First-principles data

[SevenNet-0 (machine-learned potential)] PbHfO3 (P4mm): volume = 14.6 Å³ per atom; vs measured: PbHfO3 (Pbam): volume = 13.97 Å³/atom (diffraction)
[SCAN] Sb4SeTe5 (P1), neutral Sb-on-Te antisite (site 1 of 5), 30-atom cell, from the pure elements (remark: doubtful: it includes the strain energy of another functional's geometry): formation energy = 0.36 eV
[WC] rhombohedral As₁₀Cu₄Sn (R3m, rhombohedral), Hg substitutional on Cu (Hg_{Cu}) (4-fold site), site fraction 1/8: theoretical gap between filled and empty levels = 0.000 eV
[DFT-LDA] zinc blende TeZn: theoretical widest gap near the Fermi level = 0.854 eV, theoretical gap between filled and empty levels = 0.854 eV; vs measured: band gap = 2.26 eV (298 K)
[DFT (PBEsol)] monoclinic InNaSeTe (100) surface (C2/m, monoclinic), 12.0 Å thick layer: surface energy = 0.17 J/m²
[HSE06 hybrid DFT] tetragonal AlN₂Sc (110) surface (P4/mmm, tetragonal), 4.3 Å thick layer: theoretical band gap = 2.04 eV
[DFT-LDA] Ta6SnGe (Pm-3) (remark: doubtful): density of states within about 0.4 eV of the Fermi level = 0.897 states/eV per atom
[DFT-LDA] trigonal S₅Se₃SnTaW₂ (P3m1, trigonal): density of states within about 0.4 eV of the Fermi level = 0.327 states/eV per atom
[r2SCAN+D3(BJ)] tungstenite (S₂W) (P6₃/mmc, hexagonal), neutral vacant W site (Va_{W}), supercell of 24 atoms, under tungsten-rich conditions: formation energy = 6.62 eV
[DFT (PBE)] rhombohedral C₂PTa (11-20) surface (R3m, rhombohedral), 15.2 Å thick layer: theoretical band gap = 0.00 eV
[DFT (PBE)] Ag, (0001) film, about 7 Å thick, with Cu for the outermost Ag: mean distance to the nearest neighbour = 2.710 Å, height between the outermost atoms = 4.248 Å, distance from a replaced site to the nearest atom of the rest of the film = 2.710 Å
[DFT (PBE)] SnGeSc2Te5 (Cm): volume = 30.9 Å³ per atom
[revPBE+D3(BJ)] trigonal AlInN₂ (P3m1, trigonal), Ge substitutional on In (Ge_{In}), +1.5% biaxial strain in the (0001) plane (indexed on the ordered cell), 1 in 9: theoretical widest gap near the Fermi level = 1.070 eV, theoretical gap between filled and empty levels = 0.000 eV; vs measured: Al0.5In0.5N (alloy, wurtzite, P63mc): optical gap = 2.56 eV (film, sputtered on sapphire, degenerate n-type 10^20-10^21 cm-3, Burstein-Moss shifted)
[PBEsol+D3] rhombohedral Al₂SSe (R3m, rhombohedral), two-dimensional (2D) nanosheet, layer number N = 1: formation energy = -0.73 eV per atom
[r2SCAN meta-GGA] cubic CaNa₃Se₄Y (P-43m, cubic), neutral Ca on the Na site (Ca_{Na}), 36 atoms/cell: mean outward shift of the defect site's first shell of neighbours = -0.011 Å, largest shift of a host atom = 0.152 Å
[DFT (PBEsol)] hexagonal GeSn (P6₃mc, hexagonal): density of states within about 0.4 eV of the Fermi level = 0.083 states/eV per atom, shear modulus (Hill average) = 31.77 GPa, Young's modulus (Hill average) = 79.44 GPa, elastic constant C11 = 99.71 GPa, elastic constant C12 = 34.75 GPa, elastic constant C13 = 22.92 GPa
[DFT (PBEsol)] triclinic AlGa₂Li₃O₃S₃ (P1, triclinic) (remark: doubtful: the cell and its end members may not have kept one structure): energy of mixing from Li3Ga2AlO6 and Li3Ga2AlS6 in the C2/m structure = 85.41 meV/atom
[PW91] PtAu (P4/mmm), neutral Au vacancy, 32-atom cell (remark: doubtful): density of states within about 0.4 eV of the Fermi level = 0.850 states/eV per atom
[r2SCAN+rVV10] tetragonal Al₅Ni₂PtRu₂ (110) surface (P4/mmm, tetragonal), 8.5 Å thick layer (remark: doubtful: it includes the strain energy of another functional's geometry): surface energy = 2.09 J/m²
[WC] monoclinic CN₂Ti₃ (P2₁/m, monoclinic), B substitutional on N (B_{N}) (site 1 of 2), with 12.5% boron: density of states within about 0.4 eV of the Fermi level = 0.306 states/eV per atom
[r2SCAN meta-GGA] rhombohedral BaO₆SrTi₂ (R3m, rhombohedral), vanadium substitutional on Ti (site 1 of 2), site fraction 1/8 (remark: doubtful): substitution energy = 2.30 eV
[DFT-LDA] monoclinic Ge₂Si₂TiV (100) surface (C2, monoclinic), 8.3 Å thick layer: work function = 4.52 eV
[r2SCAN meta-GGA] Al3P2As (P3m1), neutral As vacancy, 24-atom cell: mean outward shift of the defect site's first shell of neighbours = -0.179 Å, largest shift of a host atom = 0.269 Å
[DFT-LDA] β-Ag₈Se₆Sn, Cd substitutional on Ag (Cd_{Ag}) (site 3 of 5), site fraction 1/16: theoretical gap between filled and empty levels = 0.000 eV
[PET-MAD-S 1.6 (machine-learned potential)] orthorhombic Ag₆SnZn (Pmm2, orthorhombic), neutral vacant Sn site (Va_{Sn}), 32 atoms per supercell, pure elements as reference: formation energy = 0.99 eV
[SCAN] trigonal MoS₂Se₂Ta (P3m1, trigonal), Te substitutional on Se (Te_{Se}) (next to 3 Mo), site fraction 1/8 (remark: doubtful): density of states within about 0.4 eV of the Fermi level = 0.349 states/eV per atom
[r2SCAN meta-GGA] monoclinic Hf₂N₅Zr₃ (C2/m, monoclinic), neutral vacant Hf site (Va_{Hf}), 30 atoms per supercell, pure elements as reference: formation energy = 2.04 eV
[LAK] tetragonal Cd₄O₄SbY (P4/mmm, tetragonal): theoretical band gap = 0.35 eV
[r2SCAN meta-GGA] T′-phase CuLa₂O₄ (remark: doubtful): density of states within about 0.2 eV of the Fermi level = 0.104 states/eV per atom
[DFT (PBE)] Sr2MnSnO6 (P-3m1): formation energy = -2.08 eV per atom
[DFT (PBE)] tetragonal O₄TiV (100) surface (I-4m2, tetragonal), 7.5 Å thick layer: magnetic moment = 0.13 μB per atom
[SevenNet-0 (machine-learned potential)] 4H-CSi: volume = 10.5 Å³ per atom; vs measured: CSi (27-layer polytype, R3m): volume = 10.34 Å³/atom (diffraction)